| compound | symmetry | experimental value | method | remark | theoretical E_gap [eV] |
|---|---|---|---|---|---|
| MoGeSi | P3212 | - | r2SCAN | - | 0.12 |
| CuAlS2 | R-3m | CuAlS2 (I-42d): band gap = 3.4 eV | HSE06 | - | 2.55 |
| BaSi6N8 | Imm2 | - | an optimally tuned hybrid with spin-orbit coupling | - | 5.20 |
| K2As2P | Fmmm | - | DD-RSH-CAM with spin-orbit coupling | - | 1.40 |
| MgTiF6 | Fm-3m | - | PBE0 | - | 7.74 |
| Mg2VO3 | P-3m1 | - | r²SCANh | - | 3.08 |
| Sr2H2Te | I4/mmm | - | HSE06 | - | 2.41 |
| TmSc(BO3)2 | R-3 | - | HSE06 | 4f levels left out | 6.61 |
| BaO3 | Aea2 | - | r2SCAN | - | 2.99 |
| K2GeAs2 | Ibam | - | HSE06 | - | 1.58 |
| Mg6GeO8 | Fm-3m | - | HSE06+D3 | - | 6.48 |
| KCdGeAs2 | P-1 | - | HSE06 | - | 1.33 |
| CeRu2Ge2 | I4/mmm | band gap = 0 eV (a metal, no gap) | r²SCAN+rVV10 | - | 0.00 |
| GaBr2 | Pnna | - | HSE06 | - | 4.34 |
| Cd2ZnSe3 | Cc | Cd2ZnSe3 (alloy, P63mc): band gap = 1.99 eV (295 K, photoluminescence) | HSE06 | - | 1.69 |
| Cd4Te3Se | P-43m | - | DD-r²SCANH with spin-orbit coupling | - | 1.49 |
| ZnGeO3 ilmenite | - | - | DD-r²SCANH with spin-orbit coupling | - | 5.69 |
| SmSF | P4/nmm | band gap = 2.53 eV (optical absorption edge) | HSE06 | 4f levels left out | 2.13 |
| Ba5Nb4O15 | P-3m1 | band gap = 3.8 eV | HSE06 | - | 4.25 |
| Sr3Ga4O9 | P-1 | - | HSE06 | - | 4.68 |
| Li3La5Ti6Nb2O26 | P2 | - | r²SCANh | - | 3.41 |
| Hf2(CN2)N2 | P-3m1 | - | G0W0 with spin-orbit coupling | - | 3.73 |
| GeSe | R3m | GeSe (orthorhombic, Pnma): band gap = 1.16 eV | r2SCAN | - | 0.46 |
| CuZn2AlSe4 | I-42m | - | DD-r²SCANH with spin-orbit coupling | - | 2.47 |
| KBa2O | Cmme | - | r²SCAN+rVV10 | - | 0.00 |
| Sc5Sb4S | I4/m | - | r2SCAN | - | 0.00 |
| CrSCl | Pmmn | - | HSE06 | - | 1.88 |
| Nb2O5 | C2 | Nb2O5 (amorphous): band gap = 3.4 eV | DD-r²SCANH with spin-orbit coupling | - | 3.56 |
| PbBi2Nb2O9 | I4/mmm | PbBi2Nb2O9 (Cmc21): optical gap = 2.88 eV (at an unstated temperature, by diffuse reflectance, on a powder) | G0W0 with spin-orbit coupling | - | 2.50 |
| Mg2Cd2Te3Se | C2 | - | DD-r²SCANH with spin-orbit coupling | - | 2.64 |
| In2GeS | I-42d | - | evGW0 | - | 0.58 |
| DyCuOSe | P4/nmm | - | HSE06 | 4f levels left out | 2.48 |